Compound & Symmetry & Case & experimental value & Method & Atomic volume [Å³ per atom] \\
\hline
Bi2GeO5 & Cmc21 & - & volume = 14.46 Å³/atom (diffraction) & MACE-MPA-0 (machine-learned potential) & 15.2 \\
intermetallic VCr₃ & Immm, orthorhombic & - & - & r2SCAN & 11.7 \\
ZnCdHgO3 & P1 & - & - & MACE-MPA-0+D3(BJ) (machine-learned potential) & 15.4 \\
cobalt sulfide (CoS) & F4̄3m, cubic & - & CoS (P63/mmc): volume = 12.66 Å³/atom (diffraction) & AM05 & 14.6 \\
TaNb2Te6H3 & Cm & - & - & rVV10 & 21.2 \\
intermetallic TiRh₂In & Fm3̄m, cubic & - & - & CHGNet 0.3.0 (machine-learned potential) & 15.9 \\
Ag2Ga2STe3 & C2 & at 1.5 GPa & - & r2SCAN & 27.3 \\
intermetallic HfZr₃Au₄Al₄ & Imm2, orthorhombic & - & - & HSE06 & 18.5 \\